Simulation summary

Formula  Symmetry  System  Theory  Remark  Result  observed
UAgP$_2$  I4/mmm, No. 139  -  HISS  -  magnetic moment 0.55 μ_B/atom  -
MgCdY$_6$In$_4$  P4/mmm, No. 123  -  PBEsol  -  wavenumber of the lowest-lying optical phonon at the Brillouin zone centre (negative if imaginary) 41.60 1/cm  -
In$_5$GaN$_2$As$_4$  Cm, No. 8  (010) in-plane biaxial strain of -1%  r²SCAN  -  atomic volume 22.6 A^3/atom  -
TiNbSi$_4$  C2/m, No. 12  (001) in-plane biaxial strain of +1.5%  MACE-MPA-0 (machine-learned potential)  -  atomic volume 14.9 A^3/atom  -
rock-salt ScP  Fm-3m  -  WC  -  electronic density of states near the Fermi level (within about 0.2 eV) 0.132 states/eV per atom  -
chromium thiochloride  P3m1, No. 156  -  rev-vdW-DF2  -  magnetic moment 1.00 μ_B/atom  -
Fe4O5  Cmcm  -  HSE06  not the ground state; doubtful: the result may owe much to the strain of another method's geometry  highest spin magnetic moment among all atomic sites 3.865 μ_B  -
Mn5CoNi  R3m  -2% biaxial strain in the (0001) plane  PBEsol  -  electronic density of states near the Fermi level (within about 0.2 eV) 1.393 states/eV per atom; strain energy E$_s$ 17.37 meV atom⁻¹; mean in-plane stress (negative in compression) -14.36 GPa  -
Co$_3$PtCu$_4$  P2/m, No. 10  +1.6% biaxial strain parallel to (001), zero out-of-plane strain  PBEsol  -  magnetic moment 0.63 μ_B/atom  -
VMnFeGa  F-43m  +3.6% uniaxial strain along [111]  r²SCAN  doubtful  magnetic moment 1.09 μ_B/atom  unstrained VMnFeGa (alloy, disordered L2_1-type Heusler, Fe/Mn mixed 50:50, Fm-3m): saturation moment per atom 0.23 μB (5 K, isothermal magnetization)
Ru$_7$Al$_3$  C2/m, No. 12  external pressure of 2 GPa  MACE-MPA-0 (machine-learned potential)  -  atomic volume 13.9 A^3/atom  -
Ga$_4$NbO$_8$  C2/m, No. 12  -  SevenNet-0 (machine-learned potential)  -  atomic volume 12.0 A^3/atom  -